Mg4ZnO5 [C2/m] was studied in r2SCAN meta-GGA, where its formation enthalpy equals -2.71 eV/atom.
triclinic Ge$_{9}$O$_{16}$ [P1] was studied in r2SCAN meta-GGA, where its density ρ equals 5.91 g cm⁻³, its energy relative to competing phases equals 39 meV per atom and its E$_{coh}$ equals 4.92 eV/atom.
triclinic La$_{8}$Bi$_{7}$IO$_{32}$ [P1] (no spin) was studied in r2SCAN meta-GGA, where its volume per atom equals 14.9 Å³ per atom.
The (101) surface of Mg17Zn5Ga2Se24 [Pm] was studied in r2SCAN meta-GGA, where its surface formation energy equals 0.46 J/m^2.
Within r²SCAN+U, rhombohedral Ni$_{5}$Ta$_{3}$O$_{12}$ [R-3] is found to have a volume per atom of 10.7 Å³ per atom.
Within r2SCAN meta-GGA, the (211) surface of La3Sc5O12 [Ia-3d] is found to have a surface formation energy of 1.43 J/m^2.
monoclinic La$_{2}$TiVO$_{6}$(21-1) surface [P2$_{1}$/c] was studied in r2SCAN meta-GGA, where its work function equals 2.88 eV.
FePt [P4/nmm] was studied in r2SCAN meta-GGA, where its B$_{0}$ equals 205 GPa. When FePt (P4/mmm) is measured, the bulk modulus is 208.1 GPa (293 K, electromagnetic acoustic resonance).
Within r2SCAN meta-GGA, tetragonal ZrRuIr$_{2}$(111) surface [P4/mmm] is found to have a work function of 4.53 eV.
Within r2SCAN meta-GGA, orthorhombic KB$_{3}$CN$_{2}$ [Amm2] is found to have a density ρ of 2.03 g cm⁻³, an energy relative to competing phases of -34 meV per atom and an E$_{coh}$ of 6.15 eV/atom.
orthorhombic LaTi$_{3}$NbN$_{5}$ [Pmmn] was studied in DFT (PBEsol), where its density ρ equals 6.68 g cm⁻³, its energy relative to competing phases equals 72 meV per atom and its density of states at the Fermi energy equals 0.32 per eV per atom.
Within the study of a defect in HSE06 (with r²SCAN+rVV10's lattice and size correction), substitutional F on the O site in orthorhombic Sb$_{2}$O$_{3}$ (antimony(III) oxide) [Pccn] is found to have a HSE06 dopant donor ionization energy E$_{C}$ − E$_{D}$ of 0.29 eV, an acceptor transition level of the defect above the valence band maximum (HSE06) of 2.71 eV and an ionisation energy of the defect's deepest level with respect to the nearer band edge (HSE06) of 0.29 eV.
Ba3MgGe2O8 [P-3] was studied in r2SCAN meta-GGA, where its shear elastic modulus equals 51 GPa and its Young's modulus of elasticity equals 130 GPa.
Within r2SCAN meta-GGA, 2H-zinc sulphide is found to have a density ρ of 4.13 g cm⁻³, an energy relative to competing phases of -597 meV per atom and an E$_{coh}$ of 3.19 eV/atom. In experiments on it, the density is 4.09 g/cm³ (wurtzite 2H, X-ray density). In experiments on ZnS (phase not stated), the cohesive energy is 3.18 eV per atom (printed per chemical bond, four bonds per atom pair).
Within r2SCAN meta-GGA, orthorhombic TlZnO(AsO$_{4}$) [Pnnm] is found to have a formation enthalpy of -1.21 eV/atom.
Within r2SCAN meta-GGA, the (112) surface of CsBa2Sr4Ca2H5S6 [I4/mmm] (remark: perhaps lowered by a distortion) is found to have a surface formation energy of 0.58 J/m^2.
Within r2SCAN meta-GGA, monoclinic Sr$_{3}$InNb$_{8}$O$_{16}$ [P2$_{1}$/m] is found to have a volume per atom of 14.0 Å³ per atom.
monoclinic Be$_{2}$GaAlSbAsTe$_{2}$ [P2$_{1}$] was studied in r²SCAN+rVV10, where its net magnetization equals 0.00 μ_B/atom.
triclinic In$_{2}$W$_{2}$Mo$_{3}$O$_{10}$ [P-1] was studied in r2SCAN meta-GGA, where its density ρ equals 7.01 g cm⁻³, its E$_{coh}$ equals 5.63 eV/atom and its density of states at the Fermi energy equals 0.14 per eV per atom.
Ca12Bi8Sc11NbS16 [P-3m1] was studied in HSE06 hybrid DFT, where its calculated band gap E$_{g}$ equals 0.00 eV.
rhombohedral ScIn$_{3}$S$_{6}$ [R3] was studied in r2SCAN meta-GGA, where its B$_{0}$ equals 84 GPa.
Within r2SCAN meta-GGA, tetragonal Na$_{4}$IrO$_{5}$ [I4] is found to have a net magnetization of 0.00 μ_B/atom.
Within r²SCANh, monoclinic ordered Sr$_{0.5}$Ca$_{0.5}$O$_{2}$ [C2] is found to have a net magnetization of 0.00 μ_B/atom.
Within r2SCAN meta-GGA, orthorhombic CoRu [Pmma] is found to have a shear elastic modulus of 131 GPa and a Young's modulus of elasticity of 334 GPa.
monoclinic Y$_{3}$Ni$_{2}$(10-1) surface [C2/m] was studied in r2SCAN meta-GGA, where its work function equals 2.72 eV.
Within r²SCAN+rVV10, Cs3Ir2Ge2 [I4/mmm] is found to have a formation enthalpy of -0.24 eV/atom.
trigonal Ca$_{2}$Bi$_{2}$Mg$_{2}$O$_{9}$ [P-3c1] was studied in DFT (PBEsol), where its volume per atom equals 13.1 Å³ per atom.
Within r²SCAN+rVV10, tetragonal CsGe$_{6}$Nb$_{24}$Te$_{24}$ [P4/m] is found to have a calculated band gap E$_{g}$ of 0.00 eV.
trigonal Na$_{2}$PbS$_{2}$ [P-3m1] was studied in HSE06 hybrid DFT, where its calculated direct gap E$_{g}$^dir equals 2.55 eV and its calculated band gap in the presence of spin-orbit coupling equals 2.06 eV.
cubic TiSi$_{15}$C$_{16}$ [I-43m] was studied in r2SCAN meta-GGA, where its B$_{0}$ equals 222 GPa.
Within r2SCAN meta-GGA, KSc3Zr2S6 [P-3m1] is found to have a calculated band gap E$_{g}$ of 0.00 eV.
Within r2SCAN meta-GGA, orthorhombic Fe$_{3}$Al$_{2}$Si$_{4}$(010) surface [Cmcm] (no spin) is found to have a surface formation energy of 1.95 J/m^2.